Crystal & Space group & System & Functional & Remark & Result & measured \\
\hline
MoPt2-type VPt$_{2}$ & - & - & r2SCAN & - & enthalpy of formation -0.60 eV atom⁻¹ & formation enthalpy = -111.6 kJ/mol (direct synthesis calorimetry at 1473 K) \\
Y2ScInN4 & Cm & -2.25% uniaxial strain along [100] & LDA & - & conduction-band effective mass 0.36 m_e & - \\
ordered WS$_{0.75}$Se$_{1.25}$ & Cm & +1.5% (100) biaxial strain, out-of-plane dimension fixed & GFN1-xTB (tight binding) & - & conduction-band effective mass 0.67 m_e & - \\
Fe$_{2}$Au$_{3}$ & I4/mmm & - & EAM (force field) & - & volume per atom 14.7 A^3/atom & - \\
beta-Si$_{3}$N$_{4}$ & - & uniaxial strain ε = +2.4% along [11-20] & GFN1-xTB (tight binding) & - & energy relative to the unstrained structure 4.740 meV per atom; uniaxial tensile stress (negative in compression) 5.657 GPa & - \\
MgZn$_{2}$O$_{3}$ & P-3m1 & under 9 GPa & PBE & - & lowest optical phonon frequency at Γ (imaginary shown as negative) 127.8 cm-1; average ε$_{∞}$ 4.367 & - \\
ordered Ta$_{0.4}$Nb$_{0.6}$N & P-6m2 & - & PBEsol & doubtful: it includes the strain energy of another functional's geometry & enthalpy of formation -1.34 eV atom⁻¹ & - \\
ordered AuGaS$_{0.5}$Se$_{1.5}$ & P3m1 & - & PBE+D3(BJ) & - & enthalpy of formation -0.08 eV atom⁻¹ & - \\